formula, space group, case, theory, result
Zn2(acetylenedicarboxylate)(fumarate)(dabco), -, -, r²SCAN-D4, magnitude of the CF4 adsorption energy 23.2 kJ mol⁻¹; magnitude of the NF3 adsorption energy 20.5 kJ mol⁻¹; largest included sphere diameter 6.65 angstrom; maximum free sphere diameter Df 5.4 angstrom
La2 Mg1 Sb2 Sc1(001) slab, P-4m2, -, r²SCAN+rVV10, surface energy σ 0.75 J/m2
AlSb doped to 10^18.9 cm⁻³ with zinc and grown at 525 °C in 10^−2.5 bar of hydrogen with the anion chemical potential a fraction 0.5 of the way from the anion-poor to the anion-rich limit, -, -, our DFT code (r²SCAN), log10 hole carrier concentration (cm-3) 18.90; solid solubility as log10(atoms/cm³) 19.99; supersaturation expressed as a chemical potential difference -0.380 eV
Bi1 Pb1 Pd1 Tl1, Cmc2_1, -, r²SCAN+rVV10, theoretical density 11.89 g/cc; formation energy ΔEcp relative to the most competing phases 11 meV atom⁻¹; cohesive energy 3.27 eV atom⁻¹; DOS(EF) 0.41 per eV per atom
Ac1 Ga1 Si1(111) slab, P2_13, -, r2SCAN, surface energy σ 0.94 J/m2
Cs1 Rh2 Si2, I4/mmm, no spin, PBE, formation energy per atom -0.51 eV atom⁻¹
"uncharged OV defect in a (+1.5, +1.5, +1)%-strained 3C-SiC crystal", -, -, "VASP (PBE, k-mesh)", ZPL 0.9543 eV; Huang-Rhys factor S 0.999; Δμz -1.27 D
"SiC: 4H-SiC with 2 C added and 1 Si removed, structure 940ae6", -, -, our DFT code (PBEsol), E − E_start -0.62 eV
As1 Cu2, P4/nmm, -, PBE, theoretical density 7.75 g/cc; formation energy ΔEcp relative to the most competing phases 22 meV atom⁻¹; cohesive energy 3.32 eV atom⁻¹; DOS(EF) 0.35 per eV per atom
Ca1 Ge1 N2, I-42d, -, an estimate of Eu²⁺'s light (r²SCAN+U ΔSCF and a learned potential's force constants), "estimated ΔE_Stokes(Eu²⁺) 0.15 eV; est. emission FWHM (Eu²⁺, 300 K) 155 meV"
LiSn2N3, Cmc21, -, HSE06, calculated band-gap energy 1.99 eV
Ir2 Se4 Zn1, P-3m1, -, HSE06, calculated direct gap Eg^dir 0.72 eV
As1 Ba1 Cu1, P6_3/mmc, -, PBE, theoretical density 5.98 g/cc; formation energy ΔEcp relative to the most competing phases -51 meV atom⁻¹; cohesive energy 3.57 eV atom⁻¹; DOS(EF) 0.09 per eV per atom
Cl6 K2 Li1 Tl1, Fm-3m, -, r²SCAN+rVV10, V/N 25.9 A^3/atom
Ag2 Li1 O4 V1, Pmn2_1, -, r2SCAN, calculated band-gap energy 1.86 eV
ScOF, Pmmn, -, r²SCAN+D4, calculated direct gap Eg^dir 5.15 eV